DFT results

Experimentally, unstrained NaCl (rock salt, Fm-3m) has a band gap of 8.75 eV (mostly low-temperature values).
Q: What does LDA give for rock-salt NaCl (Fm-3m) (+1.5% biaxial strain in the (001) plane)?
A: The calculated minimum direct band gap is 5.050 eV.

Experiment gives unstrained SnS2 (CdI2 type, P-3m1) a smallest direct gap of 2.88 eV (single crystal, forbidden direct transitions, optical absorption).
Task: estimate the PBE+D3 result for 2H-SnS2 (P-3m1) (-3% biaxial strain in the (0001) plane).
Answer: calculated minimum direct band gap 1.877 eV

As measured, unstrained NaBr (NaCl structure, Fm-3m) has a band gap of 7.5 eV.
Task: estimate the HSE06@PBE result for NaBr (Fm-3m) (on the lattice of NaCl).
Answer: calculated minimum direct band gap 5.966 eV

In experiments on B (amorphous), the smallest direct gap is 1.38 eV (film, from spectral dependence of imaginary permittivity, optical constants).
Q: What does r2SCAN+rVV10 give for alpha-boron (R-3m) (-3% biaxial strain in the (0001) plane, other dimensions held)?
A: The calculated minimum direct band gap is 1.335 eV.

When AlGa3N4 (alloy, P63mc) is measured, the band gap is 3.95 eV (film, 106 nm, 300 K, spectroscopic ellipsometry).
Task: estimate the PBEsol result for AlGa₃N₄ (I-42m).
Answer: calculated minimum direct band gap 2.296 eV

Task: estimate the HSE06 result for AlN₂Sc (P-4m2).
Answer: calculated minimum direct band gap 4.254 eV

Task: estimate the PBEsol result for GaInN₄Sc₂ (Cmmm).
Answer: calculated minimum direct band gap 0.717 eV

Q: What does LDA (VWN) give for RbLaO2 (R-3m)?
A: The calculated minimum direct band gap is 3.280 eV.

Q: What does GLLB-SC give for AgScSe₂ (P-3m1) (+1.5% biaxial strain in the (0001) plane)?
A: The calculated minimum direct band gap is 2.219 eV.

Task: estimate the GW (G0W0 from PBE) result for GaAl2As3 (I-4m2).
Answer: calculated minimum direct band gap 2.086 eV

Task: estimate the PBEsol result for pyrite iron disulfide (at 15 GPa).
Answer: calculated minimum direct band gap 0.312 eV

In the lab, unstrained ZnS (2H, P63mc) shows a band gap of 3.91 eV (2 K, gap at Gamma).
Task: estimate the PBE result for wurtzite zinc sulfide (+0.75% biaxial strain in the (0001) plane).
Answer: calculated minimum direct band gap 2.053 eV

Experiment gives KTaO3 (Pm-3m) a smallest direct gap of 4.35 eV (single crystal, spectroscopic ellipsometry).
Q: What does PBE give for cubic perovskite potassium tantalate?
A: The calculated minimum direct band gap is 2.737 eV.

Q: What does PBEsol give for GaInN₃Sc (P3m1) (+2.25% biaxial strain in the (0001) plane)?
A: The calculated minimum direct band gap is 1.603 eV.

Task: estimate the GLLB-SC result for B₃N₂P (I-4m2) (-1% biaxial strain in the (100) plane).
Answer: calculated minimum direct band gap 2.194 eV

Experimentally, unstrained MgF2 (P42/mnm) has an optical gap of 11.8 eV (single crystal, approximate one-photon absorption edge).
Task: estimate the LAK result for rutile MgF2 (P42/mnm) (+2% uniaxial strain along [001]).
Answer: calculated minimum direct band gap 7.888 eV

Task: estimate the GW (G0W0 from PBE) result for tetragonal calcium carbide.
Answer: calculated minimum direct band gap 4.333 eV

Experiment gives unstrained BaS (NaCl type, Fm-3m) a smallest direct gap of 3.94 eV (single crystal, 2 K, direct gap at X point).
Q: What does r²SCAN give for B1 barium sulfide (-0.5% biaxial strain in the (001) plane)?
A: The calculated minimum direct band gap is 2.666 eV.

Q: What does B3LYP give for HfSiC2 (P3m1) (on the lattice of TiSiC2)?
A: The calculated minimum direct band gap is 2.460 eV.

Experimentally, ZrO2 (tetragonal, P42/nmc) has a smallest direct gap of 5.87 eV (film, nanostructure, 5 nm layers in Al2O3 nanolaminate, Al2O3 absorption subtracted, optical transmission and reflection).
Task: estimate the GW (G0W0 from PBE) result for tetragonal zirconia (+1% biaxial strain in the (001) plane).
Answer: calculated minimum direct band gap 5.435 eV

Measurements on unstrained BaSe (NaCl type, Fm-3m) find a smallest direct gap of 3.66 eV (single crystal, 2 K, direct gap at X point).
Q: What does PBE0@PBE give for barium selenide (Fm-3m) (on the lattice of BaS)?
A: The calculated minimum direct band gap is 3.366 eV.

In the lab, unstrained ZnO (zinc blende, F-43m) shows a band gap of 3.27 eV.
Q: What does GW (G0W0 from PBE) give for zinc-blende ZnO (+4.5% biaxial strain in the (111) plane)?
A: The calculated minimum direct band gap is 1.437 eV.

Task: estimate the PBE+D3(BJ)+SOC result for antifluorite Rb2Se (Fm-3m) (+1.5% biaxial strain in the (001) plane).
Answer: calculated minimum direct band gap 1.985 eV

Experimentally, unstrained NaO2Rh (R-3m) has a band gap of 1.8 eV (298 K, UV-vis diffuse reflectance).
Q: What does PBEsol give for O3-NaO₂Rh (R-3m) (+3% biaxial strain in the (0001) plane, other dimensions held)?
A: The calculated minimum direct band gap is 1.319 eV.